W<sub>3</sub>S<sub>5</sub>Se in Cm, sheet, 2-layer stack by HSE06 (remark: doubtful) → electron affinity 3.41 eV
TiNiGe<sub>2</sub> in Pmn2<sub>1</sub> by MACE-MPA-0 (machine-learned potential) → volume 14.8 Å³ per atom
Si2CGe in P-4m2, (100) surface, 8.7 Å film by PET-MAD-S 1.6 (machine-learned potential) → surface energy 1.11 J/m²
SiGe in P3m1, S atom occupying a Ge lattice site (S<sub>Ge</sub>) (site 1 of 3), substituted fraction x = 1/12 by SevenNet-l3i5 (machine-learned potential) → substitution energy 0.53 eV
MnCo2Au in Pmm2, (110) surface, 8.6 Å film by PBE → calculated band gap 0.00 eV
MoO3-II in P21/m by HSE06@PBE → calculated widest gap near the Fermi level 3.631 eV, calculated gap between filled and empty levels 3.631 eV [experiment: MoO3 (orthorhombic alpha-MoO3, Pnma): band gap 3.2 eV]
NbN in I4<sub>1</sub>md, (110)-oriented surface, 6.1 Å thick by MACE-MPA-0+D3(BJ) (machine-learned potential) → surface energy 3.36 J/m²
TiAsI in P3m1 by r2SCAN → calculated smallest direct gap 0.950 eV
rutile HfO<sub>2</sub> in P4<sub>2</sub>/mnm by LDA (remark: doubtful: it includes the strain energy of another functional's geometry) → energy of formation -3.82 eV per atom [experiment: HfO2 (P21/c): formation enthalpy -1145 kJ/mol (298 K, Barin thermochemical tables)]
tetragonal BaFe2As2 in I4/mmm, (101) surface, 7.6 Å film by r2SCAN (remark: doubtful) → work function 3.18 eV [experiment: BaFe2As2 (122-type iron arsenide, I4/mmm): work function 1.8 eV ((001) face, photoemission spectroscopy)]
Al<sub>2</sub>PAs in R3m, neutral Al-site vacancy (V<sub>Al</sub>) (next to 1 As and 3 P), 52-atom supercell under +1.2% (0001) biaxial strain ({111} of the parent cubic lattice), pure-element chemical potentials by SevenNet-0 (machine-learned potential) → defect formation energy 2.96 eV
Na<sub>3</sub>PS<sub>4</sub>, (001) film, around 14 Å in thickness, indices relative to the ordered structure's axes, outermost S exchanged for Se by HSE06@PBE → electron affinity 3.20 eV
Ge<sub>5</sub>SiC<sub>2</sub> in P3m1 by r2SCAN → density of states within about 0.4 eV of the Fermi level 0.104 states/eV per atom
Al<sub>2</sub>O<sub>3</sub> in R3m, (11-20)-oriented surface, 10.6 Å thick by r2SCAN → electron affinity 3.06 eV [experiment: Al2O3 (phase not stated): electron affinity 1.92 eV]
Au4In7Sb in Amm2, neutral Au-on-In antisite (site 3 of 5), 24-atom cell by PBEsol → density of states within about 0.4 eV of the Fermi level 0.348 states/eV per atom
BeGeAs<sub>2</sub> in Cm by PET-OMat-S (machine-learned potential) → volume 20.4 Å³ per atom
InGaNSb in R3m, (11-20)-oriented surface, 3.9 Å thick by PW91 → electron affinity 3.55 eV
WMoGeSi<sub>3</sub> in P4mm, (110)-oriented surface, 4.6 Å thick by PBEsol → mean distance to the nearest neighbour 2.529 Å, distance between the film's outermost nuclei 3.015 Å, shortest distance between two atoms 2.493 Å
WC in Cmcm, (001)-oriented surface, 5.9 Å thick by PBE → work function 4.33 eV [experiment: WC (P-6m2): work function 4.3 eV]
Al<sub>2</sub>SeS in R3m, neutral S-on-Se antisite defect (S<sub>Se</sub>), 28-atom supercell by PBE0@PBE → calculated widest gap near the Fermi level 2.658 eV, calculated gap between filled and empty levels 2.658 eV
δ-WN in P-6m2, Mn substituting for W, 1 in 18 by HSE03 → net spin moment of the cell 3.805 μB, largest spin moment on one atom 3.891 μB
ZrPt<sub>2</sub>Se<sub>2</sub>S<sub>4</sub>, sheet by HSE06@PBE → electron affinity 4.45 eV
Nb<sub>2</sub>W<sub>2</sub>S<sub>3</sub>Se<sub>4</sub>Te in Cm by r²SCAN+D3(BJ) → density 7.217 g/cm³, mean distance to the nearest neighbour 2.483 Å, lattice constant a 26.27 Å, lattice constant b 3.366 Å, lattice constant c 5.829 Å, β of the conventional cell 102.7 °
HfZrSnSe<sub>6</sub> in P312 by PBE+D3(BJ) → lattice constant a 6.539 Å, lattice constant c 6.081 Å, density 6.358 g/cm³, mean distance to the nearest neighbour 2.686 Å, mean spacing of the layers 6.081 Å
Zr<sub>2</sub>NiZnAl<sub>2</sub> in C2/m, (010)-oriented surface, 7.6 Å thick by LDA → work function 3.87 eV
MgZn<sub>3</sub>O<sub>4</sub> in Amm2, (010)-oriented surface, 4.0 Å thick by PET-OMat-S (machine-learned potential) → surface energy 2.48 J/m²
Sn5Ge11 in Pmm2, neutral Ge vacancy (site 4 of 7), 32-atom cell, Sn-rich by PET-OMat-S (machine-learned potential) → defect formation energy 1.51 eV
InGa3P4 in P3m1, (11-20) surface, 5.9 Å film by PBE → calculated band gap 1.15 eV
AgCuAl<sub>2</sub> in Imm2, (100)-oriented surface, 8.7 Å thick by PET-MAD-S 1.6 (machine-learned potential) → surface energy 1.17 J/m²
MgZn3Sn2O8 in R-3m by r²SCAN+D3(BJ)-ATM → volume 11.4 Å³ per atom
NaSnN in P6<sub>3</sub>mc, Sb atom occupying a Sn lattice site (Sb<sub>Sn</sub>), substituted fraction x = 1/8 by PET-OMat-S (machine-learned potential) → substitution energy 0.64 eV
monoclinic InAlGa2P4 in Cm, #8, (010) facet, film thickness 4.0 Å by PBE+D3(BJ) → ionization potential 5.78 eV